Simulation summary

MnNi<sub>2</sub>Zn<sub>4</sub> in No. 166 by MACE-MPA-0 (machine-learned potential) => atomic volume 13.4 Å³ per atom
AlGa<sub>2</sub>Ni<sub>2</sub> in No. 164, biaxially strained by -0.5% in the (0001) plane by PET-OMAD-S (machine-learned potential) => atomic volume 13.3 Å³ per atom
Hg<sub>3</sub>STe<sub>2</sub> in No. 156 by GGA-PBEsol => atomic volume 31.3 Å³ per atom
Mg2Pd3Sn2 in R3m by OFR2 => atomic volume 18.1 Å³ per atom
C<sub>2</sub>SiTi in No. 156, under 6 GPa by GGA-PBEsol => atomic volume 11.1 Å³ per atom
AuCu<sub>5</sub>Sn<sub>2</sub> in No. 139 by optPBE-vdW => atomic volume 15.9 Å³ per atom
Cu2SnTe3 in Imm2, +3% biaxial strain in the (010) plane by r²SCAN => atomic volume 29.9 Å³ per atom
KSrRhF6 in P312, +1.5% biaxial strain in the (11-20) plane by GGA-PBEsol => atomic volume 16.6 Å³ per atom
BaSb in No. 189 by r²SCAN => atomic volume 43.7 Å³ per atom
Nb<sub>2</sub>Ni in No. 69 by GGA-PBEsol => atomic volume 15.1 Å³ per atom
Zr2S2SeTe in P3m1 by rVV10 => atomic volume 25.9 Å³ per atom
γ-GeMg<sub>2</sub>O<sub>4</sub> by PET-OMAD-S (machine-learned potential) => atomic volume 10.1 Å³ per atom [experiment: volume = 10.01 Å³/atom (diffraction)]
Be<sub>2</sub>SSe in No. 115 by CHGNet 0.3.0 (machine-learned potential) => atomic volume 16.0 Å³ per atom
wurtzite CdSe in P63mc, -0.5% biaxial strain in the (0001) plane by GGA-PBEsol => atomic volume 27.9 Å³ per atom [experiment: unstrained CdSe (P63mc): volume = 28.05 Å³/atom (diffraction)]
Hf<sub>2</sub>S<sub>4</sub>SeSnTe in No. 8 by rVV10 => atomic volume 26.0 Å³ per atom
SiSn in No. 58 by r²SCAN => atomic volume 27.0 Å³ per atom
HgIn4As4Se in R3m by PET-OMat-S (machine-learned potential) => atomic volume 29.9 Å³ per atom
AcLuSe<sub>3</sub> in No. 63 by r2SCAN+rVV10 => atomic volume 27.6 Å³ per atom
Ge<sub>2</sub>Si<sub>5</sub>Sn in No. 25 by GGA-PBEsol => atomic volume 22.3 Å³ per atom
Ba4SbTe2I in I4/mmm by DFT-LDA => atomic volume 41.1 Å³ per atom
Ga<sub>2</sub>Mg<sub>2</sub>S<sub>3</sub>Te<sub>2</sub> in No. 164 by HSE06+D3 => atomic volume 23.9 Å³ per atom
SbSeCl in C2/m by DFT-LDA => atomic volume 26.4 Å³ per atom
Ge<sub>2</sub>MgSrZn<sub>2</sub> in No. 164 by r2SCAN+rVV10 => atomic volume 20.5 Å³ per atom
BeCd3Se4 in I-42m by SCAN0 => atomic volume 24.9 Å³ per atom